Computed values

trigonal Ga3Al5As8 (space group P3m1), +2.4% (11-20) biaxial strain, out-of-plane dimension fixed / GGA-PBE / orientationally averaged effective hole mass (harmonic average): 0.117 m0 / strain energy: 12.92 meV/atom / average in-plane stress (σxx + σyy)/2 (tensile > 0): 3.478 GPa
SnSi3O8 (space group P-4m2) / GGA-PBEsol (remark: doubtful) / orientationally averaged effective hole mass (harmonic average): 2.264 m0
zinc-blende SnGe / AM05 / enthalpy of formation: 0.02 eV per atom
Zr2AuCuSi4 (space group P-4m2) / GGA-PBEsol / density of states within about 0.2 eV of the Fermi energy: 0.424 states/eV per atom
orthorhombic Hg3ZnTe4 (space group Cmmm) / r²SCAN / ρ: 8.806 g/cc / mean distance to the closest neighbouring atom: 2.868 angstrom / cell length a: 8.562 angstrom / b: 12.14 angstrom / c: 4.272 angstrom / mean distance d_avg of the 6 nearest atoms from the Hg site: 3.070 angstrom
trigonal In3Al3N5P (space group P3m1), biaxially strained by +1.5% in the (0001) plane / r2SCAN0 / theoretical VBM–CBM gap: 0.80 eV
monoclinic Ta2NbMoC4 (space group C2/m), +1.5% (100) biaxial strain, out-of-plane dimension fixed / MACE-MPA-0 (machine-learned potential) / strain energy: 11.94 meV/atom / average in-plane stress (σxx + σyy)/2 (tensile > 0): 10.97 GPa
orthorhombic Mg2CrMn2O8 (space group Pmn2_1) / PBE+U / cell length a: 5.830 angstrom / b: 5.025 angstrom / c: 9.445 angstrom
anatase TiO2 (space group I41/amd), -1% biaxial strain in the (110) plane / r2SCAN+rVV10 / average volume per atom: 11.3 Å^3/atom; vs lab value: unstrained TiO2 (I41/amd): volume = 12.01 Å³/atom (diffraction)
SnWO5 (space group I4mm) / r²SCAN / CBM effective mass: 1.34 m0
GaAl2B3N6 (space group P3m1), at 6 GPa / rev-vdW-DF2 / density of states within about 0.4 eV of the Fermi energy: 0.038 states/eV per atom
trigonal W2Mo2S3Se5 (space group P3m1), biaxially strained by -0.8% in the (0001) plane / GLLB-SC / theoretical minimum direct band gap: 1.273 eV
L21 MnCo2Ge / GGA-PBEsol / C12: 186.7 GPa / C44: 144.0 GPa / maximum site-projected spin moment: 2.906 Bohr magnetons / ν_VRH: 0.304 / longitudinal wave velocity of the polycrystalline aggregate: 6.397 km s⁻¹ / polycrystalline transverse sound velocity: 3.397 km s⁻¹; vs lab value: ordered moment = 3.61 μB (for Mn, spin moment, neutron scattering)
rhombohedral Sb2SeTe2 (space group R-3m), at the lattice parameters of Ga2SeTe2 / r2SCAN+rVV10 (remark: doubtful) / density of states within about 0.2 eV of the Fermi energy: 0.054 states/eV per atom
CoPdGe2 (space group Pmn21), +3% uniaxial strain along [100] / PW91 / theoretical VBM–CBM gap: 0.00 eV
tetragonal MnFe2Ni (space group P4/mmm), uniaxially strained by +2% along [001] / DFT-LDA (remark: doubtful) / density of states within about 0.2 eV of the Fermi energy: 1.314 states/eV per atom / average vF: 2.821 10⁵ m/s / spin polarization P close to the Fermi level: -1.89 % / maximum site-projected spin moment: 1.278 Bohr magnetons / strain energy: 2.813 meV/atom / stress along the uniaxial loading direction (positive for tension): 4.625 GPa
hexagonal KSrCO3F (space group P-6m2) / PBE+D3(BJ)-ATM / average volume per atom: 16.3 Å^3/atom; vs lab value: volume = 16.07 Å³/atom (293 K, diffraction)
α-quartz SiO2 (space group P3_221), +1% (0001) biaxial strain, out-of-plane dimension fixed / HSE06@PBE / theoretical minimum direct band gap: 7.939 eV; vs lab value: unstrained SiO2 (P42/mnm): optical gap = 8.75 eV (single crystal, 290 K, optical absorption threshold)
hexagonal InAlO3 (space group P6_3/mmc), biaxially strained by +1.5% in the (0001) plane / GGA-PBE / orientationally averaged effective hole mass (harmonic average): 1.423 m0
monoclinic Y2GeSiO7 (space group Cm), uniaxially strained by -0.5% along [001] / GGA-PBE / cell length a: 6.989 angstrom / b: 9.171 angstrom / c: 4.869 angstrom / ρ: 4.252 g/cc / mean distance to the closest neighbouring atom: 1.795 angstrom / distance from silicon to the closest atom in its first coordination shell: 1.645 angstrom
Au3CuBi4 (space group P2/m), on the lattice of Au3CuSn4 / DFT-LDA / theoretical VBM–CBM gap: 0.00 eV
In3GaS4, ultrathin sheet, strained -0.5% along both in-plane axes / GGA-PBEsol / mean distance to the closest neighbouring atom: 2.442 angstrom / z_max − z_min of the atomic positions: 5.168 angstrom / longest Ga bond length in the first coordination shell: 2.627 angstrom
Fe5Ni3 (space group C2), -1.5% uniaxial strain along [010] / GGA-PBEsol / average volume per atom: 10.8 Å^3/atom
In4PAs3 (space group Pmm2), -2.4% biaxial strain in the (001) plane / vdW-DF-cx / average volume per atom: 27.8 Å^3/atom
cubic SiC7 (space group P-43m), biaxially strained by +2.4% in the (001) plane / GGA-PBE / ρ: 3.239 g/cc / mean distance to the closest neighbouring atom: 1.651 angstrom / distance from carbon to the closest atom in its first coordination shell: 1.627 angstrom / longest C bond length in the first coordination shell: 1.783 angstrom / strain along the (001) plane normal: -0.946 %
hexagonal BN (space group P6_3/mmc) / rVV10 (remark: without LO-TO splitting) / top zone-centre optical mode: 1330 cm⁻¹; vs lab value: highest zone-centre phonon = 1366 cm⁻¹ (hexagonal, AA' stacking, Raman spectroscopy)
cubic NiNaF3 (space group Pm-3m), at the lattice parameters of NiHgF3 / HSE (remark: doubtful: the step to a band edge, which was taken from another method's bands, may not hold here) / theoretical VBM–CBM gap: 5.27 eV
tetragonal RhCoAl4 (space group P4/mmm) / GGA-PBEsol / lowest ω_opt(Γ) (< 0 if imaginary): 150.3 cm⁻¹
trigonal Al3As2Sb (space group P3m1), biaxially strained by +1% in the (10-10) plane / r2SCAN+rVV10 / average volume per atom: 25.2 Å^3/atom
Li2Mn3VO8 (space group R-3m) / GGA-PBEsol / average volume per atom: 9.5 Å^3/atom
rhombohedral Al2InGaO6 (space group R3), biaxially strained by -1% in the (0001) plane / GGA-PBE / cell length a: 5.019 angstrom / c: 13.58 angstrom / ρ: 5.626 g/cc / mean distance to the closest neighbouring atom: 1.916 angstrom / distance from aluminum to the closest atom in its first coordination shell: 1.877 angstrom / longest Al bond length in the first coordination shell: 2.003 angstrom
CuPt-type InGaP2, uniaxially strained by +1.5% along [0001] / PET-OMat-S (machine-learned potential) / lowest ω_opt(Γ) (< 0 if imaginary): 60.14 cm⁻¹